Calculated properties

At the SevenNet-0 (machine-learned potential) level, a sheet of W3SeS5 shows a formation energy of -0.85 eV/atom.
At the PBE+D3 level, Al3As2P (Cmc2_1, no. 36) shows a formation energy of -0.54 eV/atom.
According to optB86b-vdW, an atomically thin sheet of 1T-hafnium disulphide (P-3m1, no. 164) (1 ML) (remark: doubtful: it includes the strain energy of another functional's geometry) has a formation energy of -1.66 eV/atom.
According to PBE, Mo2N (dimolybdenum nitride) (R-3m, no. 166) has a formation energy of -0.26 eV/atom. Measurements on Mo2N (I41/amd) find a formation enthalpy of -69.61 kJ/mol (powder, 298 K, combustion calorimetry).
At the PBE level, CaMg5Te6 (Cm) (remark: doubtful: it includes the strain energy of another functional's geometry) shows a formation energy of -0.95 eV/atom.
At the PBE level, Cu3Pt (Pm-3m, no. 221) shows a formation energy of -0.14 eV/atom. As measured, Cu3Pt (Pm-3m) has a formation enthalpy of -43.19 kJ/mol (powder, direct synthesis calorimetry).
At the LDA level, HfTaC2 (P4/mmm, no. 123) shows a formation energy of -0.94 eV/atom.
At the r2SCAN level, Sn2GeSi (R3m) (remark: doubtful: it includes the strain energy of another functional's geometry) shows a formation energy of 0.20 eV/atom.